formula, space group, system, theory, remark, result, lab value
MgZn3O4, Pmm2, +0.75% biaxial strain in the (001) plane, BLYP+D3, doubtful, hole effective mass m_h* harmonically averaged over directions 0.640 m₀, -
La2O2Se, P-3m1, -, GW (G0W0 from PBE), -, calculated VBM–CBM gap 4.0 eV, -
Cu₂FeSnSe₄, Fmm2, -, DFT-PBE, -, net spin moment 0.0 Bohr magnetons per atom, -
Pt₂In₃, P3̄m1, -, PET-OMAD-S (machine-learned potential), -, volume per atom 20 Å³/atom, -
Li2MgCo, P-42m, -, DFT-PBE, -, net spin moment 0.0 Bohr magnetons per atom, -
willemite-II Si3N4, I-43d, -1.2% biaxial strain in the (111) plane, DFT-PBEsol, -, strain energy per atom 5.484 meV/atom; direction-averaged in-plane stress σ_ip (positive for tension) -7.527 GPa, -
Sc₄InN₅, R3̄m, under uniaxial strain of +0.5% in the [112̄0] direction, PET-OMAD-S (machine-learned potential), -, "strain energy per atom 0.315 meV/atom; σ (uniaxial, tension positive) 1.755 GPa", -
InAlN2, Cm, -1.5% uniaxial strain along [100], DFT (LDA), -, first-shell In bond distance (max.) 2.151 angstrom; mean strain normal to the load axis 0.436 %, -
RuAl₂Co, Fm3̄m, -, DFT (r2SCAN), -, mean Fermi speed 6.254 10⁵ m/s, -
HfTi₃O₈, Cm, -, DFT-PBE, -, minimum distance from Ti to its nearest neighbors 1.754 angstrom; first-shell Ti bond distance (max.) 2.013 angstrom, -
CaFeSi₂O₆ hedenbergite, -, under uniaxial strain of -1.5% in the [001] direction, PET-OMat-S (machine-learned potential), -, volume per atom 12 Å³/atom, unstrained CaFeSi2O6 (C2/c): volume 11.25 Å³/atom (diffraction)
CdHgBeTe3, P3m1, +1.5% uniaxial strain along [1-100], RPBE, -, hole effective mass m_h* harmonically averaged over directions 0.159 m₀, -
HfC, P63/mmc, started as wurtzite, DFT (LDA), -, mean density of states in a window of roughly ±0.2 eV centred on E_F 0.091 states/eV per atom, -
InI, -, "sheet, +1.6% biaxial strain in its plane", DFT-PBE, -, electron band mass 0.22 m₀, -
Co₂PdNi₂, R3̄m, (0001) in-plane biaxial strain of +2%, DFT-PBEsol, -, a-axis lattice constant 2.588 angstrom; c lattice constant 30.28 angstrom; ρ_calc 9.688 g/cm^3; mean nearest-neighbour distance 2.456 angstrom; minimum distance from Pd to its nearest neighbors 2.588 angstrom; first-shell Pd bond distance (max.) 2.619 angstrom, -
hcp Re, P63/mmc, +1% biaxial strain in the (11-20) plane, DFT-PBE, -, volume per atom 15 Å³/atom, unstrained Re (P63/mmc): volume 14.71 Å³/atom (diffraction)
T2-MgAl₂C₂, P3̄m1, (112̄0) in-plane biaxial strain of -2.4%, GLLB-SC, doubtful, hole effective mass m_h* harmonically averaged over directions 0.669 m₀, -
Pd₂Ni₂GeSi₃, Pm, -, MACE-MPA-0 (machine-learned potential), -, bulk modulus B_0 146 GPa, -
Cu₄In₃GaO₈, P2/m, "+3% strain along the [100] axis, no transverse cell relaxation", DFT-PBEsol, -, "strain energy per atom 6.165 meV/atom; σ (uniaxial, tension positive) 5.308 GPa", -
rock-salt TiN, Fm-3m, -0.75% uniaxial strain along [110], GFN1-xTB (tight binding), -, volume per atom 9 Å³/atom, unstrained TiN (Fm-3m): volume 9.49 Å³/atom (diffraction)
Cu₂InAlO₄, Imm2, -, DFT (LDA), -, calculated lowest direct bandgap 1.017 eV, -
CSi₅, P6̄m2, (0001) in-plane biaxial strain of -0.5%, DFT (r2SCAN), -, mean density of states in a window of roughly ±0.4 eV centred on E_F 0.109 states/eV per atom; strain energy per atom 0.671 meV/atom; direction-averaged in-plane stress σ_ip (positive for tension) -1.192 GPa, -
TiCrB3, Cmcm, -, optB88-vdW, -, mean density of states in a window of roughly ±0.2 eV centred on E_F 0.427 states/eV per atom; spin polarisation near the Fermi level 41.33 %; largest on-site spin moment 1.112 Bohr magnetons, -
WReS3Se, -, "sheet, +1.5% uniaxial strain in its plane, at right angles to a shortest lattice vector", DFT-PBE, -, in-plane strain perpendicular to the loading direction -0.408 %, -
CdIn2O4, Fd-3m, on the lattice of ZnIn2O4, MACE-MPA-0 (machine-learned potential), without LO-TO splitting, maximum zone-center phonon frequency (no LO-TO splitting) 650 cm^-1, -
PbSi₅C₅Sn, Cm, -, MACE-MPA-0 (machine-learned potential), without LO-TO splitting, maximum zone-center phonon frequency (no LO-TO splitting) 773 cm^-1, -
TaNbP₂, Imm2, -, TPSS, -, mean density of states in a window of roughly ±0.2 eV centred on E_F 0.172 states/eV per atom; mean Fermi speed 3.774 10⁵ m/s, -
Ba2LaNbO6, C2/m, "-3% biaxial strain in the (100) plane, other dimensions held", DFT-PBEsol, -, mean nearest-neighbour distance 2.129 angstrom; minimum distance from La to its nearest neighbors 2.289 angstrom; first-shell La bond distance (max.) 2.377 angstrom, -
A-Gd₂O₃, -, "-4.5% strain along the [11̄00] axis, no transverse cell relaxation", optB86b-vdW+U, -, largest on-site spin moment 6.839 Bohr magnetons, -
Ge₄SSe₃, Pm, under uniaxial strain of -0.5% in the [001] direction, rev-vdW-DF2, doubtful, hole effective mass m_h* harmonically averaged over directions 0.483 m₀, -
TaW₂MoSe₈, P3m1, (0001) in-plane biaxial strain of -3.6%, PBE+D3(BJ), -, mean density of states in a window of roughly ±0.4 eV centred on E_F 0.252 states/eV per atom; strain energy per atom 39.17 meV/atom; direction-averaged in-plane stress σ_ip (positive for tension) -8.955 GPa, -
SnSi₃O₈, Immm, (010) in-plane biaxial strain of -1.5%, MACE-MPA-0 (machine-learned potential), -, volume per atom 9 Å³/atom, -